DFT results

formula, space group, case, theory, remark, result, experiment
L21 Co2MnGa, -, -, PBEsol+DMFT, -, maximum long-time d-shell magnetic moment in the paramagnetic phase 3.290 μB; max. instantaneous d moment 3.502 μB, -
LaThPt4Si4, No. 65, -, MS0, doubtful: it relaxed to a cell whose proportions differ from the given one's by over 8%, "average DOS within approximately ±0.4 eV of the Fermi level 0.445 states/eV per atom; E_mix (ref. ThPt2Si2 and LaPt2Si2, both I4/mmm) -3.098 meV atom⁻¹", -
Rb2ZrBr5Cl, No. 107, -, DFT-LDA, doubtful, harmonic mean of the directional hole effective masses 0.865 m_e, -
Ta2Se, No. 129, "freestanding sheet, 3L", DFT-LDA, -, average DOS within approximately ±0.2 eV of the Fermi level 0.670 states/eV per atom, -
Al5As3Sb2, Cm, "Si substituting for As (site 1 of 2), 1 in 15", MACE-MPA-0+D3(BJ) (machine-learned potential), -, substitutional energy 1.51 eV, -
Ga6N2P3As, No. 156, "As-site Se, site fraction 1/4", r2SCAN meta-GGA, doubtful, substitutional energy 0.03 eV, -
Nb2Ru, No. 164, -, HSE06 hybrid DFT, doubtful: it includes the strain energy of another functional's geometry, E_form -0.37 eV/atom, -
La2VIr4Si3, No. 115, "neutral missing Ir atom (site 2 of 3), 30-atom supercell", HSE06 hybrid DFT, -, average DOS within approximately ±0.4 eV of the Fermi level 0.424 states/eV per atom; electron spin polarization in an energy window around E_F -5.86 %; net spin magnetization integrated over the cell 4.762 μB; largest atomic spin magnetic moment 1.482 μB, -
NbVAu10, No. 12, -, HSE06 hybrid DFT, not the ground state, mean atomic volume 17.6 Å³ per atom, -
Ag4Al3, R3, "neutral Ag vacancy (site 1 of 2), 28-atom cell", r2SCAN+SOC, -, average DOS within approximately ±0.4 eV of the Fermi level 0.293 states/eV per atom, -
LaPt4CuGa2, R-3m, "(11-20) surface, 8.5 Å film", BEEF-vdW, -, average DOS within approximately ±0.2 eV of the Fermi level 0.543 states/eV per atom, -
Mg3Y3IrPt2, P31m, "neutral Mg-on-Y antisite, 27-atom cell, from the pure elements", HSE06 hybrid DFT, doubtful: it includes the strain energy of another functional's geometry, formation energy E_f 0.93 eV, -
Fe2Co3PdPt, No. 8, -, HISS, -, net spin moment 1.92 μ_B/atom, -
Pt2Ge, No. 139, "Ge-site Bi, site fraction 1/8", r2SCAN meta-GGA, -, cell parameter a 3.975 Å; lattice parameter c 6.519 Å; average distance from the impurity site to the 8 nearest atoms 2.745 Å; relative variation of the volume per atom 3.381 %, -
Cs2Ga2As2O, -, "(110) film, about 8 Å thick (on the ordered crystal's own axes), with K for the outermost Cs", DFT (PBEsol), -, avg. NN distance r_NN 2.330 Å; thickness d from the bottommost to the topmost atom 6.710 Å; nearest-neighbor distance between a substituted site and the rest of the film 2.654 Å, -
MnP-type NiSi, Pnma, "(001) surface, 11.0 Å film", HSEsol, -, average DOS within approximately ±0.2 eV of the Fermi level 0.246 states/eV per atom, -
GeSbTe3, No. 12, -, DFT (PBEsol), -, density 6.643 g/cc; avg. NN distance r_NN 2.961 Å; cell parameter a 23.15 Å; lattice constant b 4.141 Å; lattice parameter c 6.021 Å; cell angle beta (conventional cell) 90.07 deg, -
Mg2RuH6, No. 225, "(111) surface, film 15.2 angstroms in thickness", DFT (PBEsol), -, calculated min. direct gap 2.975 eV, -
Y2FeGa6, No. 225, -, HSE06 hybrid DFT, -, average DOS within approximately ±0.2 eV of the Fermi level 0.250 states/eV per atom; electron spin polarization in an energy window around E_F -8.24 %; largest atomic spin magnetic moment 2.720 μB, -
Mn2FeCo, -, "(11-20)-oriented film, t ≈ 7 Å, outermost Mn atoms replaced with Ni", DFT-LDA, doubtful, electron work function 4.21 eV, -
Sr6ZrO8, No. 225, -, r2SCAN meta-GGA, doubtful, harmonic mean of the directional hole effective masses 1.353 m_e, -
TiMoSi2C4, No. 156, "neutral C-on-Si antisite (site 2 of 2), 32-atom supercell, elemental reference states", HSE06 hybrid DFT, doubtful: it includes the strain energy of another functional's geometry, formation energy E_f 4.66 eV, -
TiPt2Se3Te3, P3m1, "Sb substituting for Te (site 1 of 3), 1 in 12", r2SCAN+D3(BJ)-ATM, -, average DOS within approximately ±0.4 eV of the Fermi level 0.371 states/eV per atom; electron spin polarization in an energy window around E_F 31.98 %; net spin magnetization integrated over the cell 1.305 μB; largest atomic spin magnetic moment 0.377 μB, -
TiMo3N4, No. 194, -, SevenNet-l3i5 (machine-learned potential), -, modulus of rigidity (Hill average) 117.4 GPa; modulus of elasticity (Hill average) 313.8 GPa; elastic modulus C11 437.7 GPa; elastic modulus C12 254.5 GPa; elastic modulus C13 215.0 GPa; elastic modulus C33 654.3 GPa, -
In2GeTe, No. 122, "(110) surface, film 6.8 angstroms in thickness", PET-OMat-S+D3(BJ) (machine-learned potential), -, E_surf 0.50 J/m2, -
HfTiNiSi2, No. 119, "Hf-site Sc, site fraction 1/5", rev-vdW-DF2, -, calculated HOMO-LUMO gap 0.000 eV, -
Mo6MnTe6, No. 12, "neutral Te-on-Mo antisite (site 2 of 3), 26-atom supercell", r2SCAN+rVV10, not the ground state, average outward displacement of the defect's nearest neighbors 0.156 Å; largest displacement of a host atom 0.398 Å, -
Mg2CrRh5B2, No. 127, -, PBEsol+DMFT, not the ground state, maximum long-time d-shell magnetic moment in the paramagnetic phase 2.905 μB; max. instantaneous d moment 3.336 μB, -
NiTa2F12, No. 2, -, HSE06 hybrid DFT, -, calculated E_gap 6.33 eV, -
V2O5, Fdd2, "neutral O vacancy (site 2 of 3), 28-atom cell", evGW0@PBEsol, doubtful, calculated width of the largest electronic gap close to E_F 3.324 eV, undoped V2O5 (orthorhombic layered (Pmmn)): optical gap 2.38 eV (optical reflectance)
InSb3S6, No. 11, "freestanding sheet, 2L", r2SCAN+D3(BJ), "doubtful: the cells may differ in a second way, such as a distortion that only some of them made, so their differences needn't come from the stated change", effective mass of electrons 0.37 m_e, -
BaLaAgS3, No. 63, "S-site Br (5-fold site), site fraction 1/18", r2SCAN+D3(BJ)-ATM, -, substitutional energy 0.81 eV, -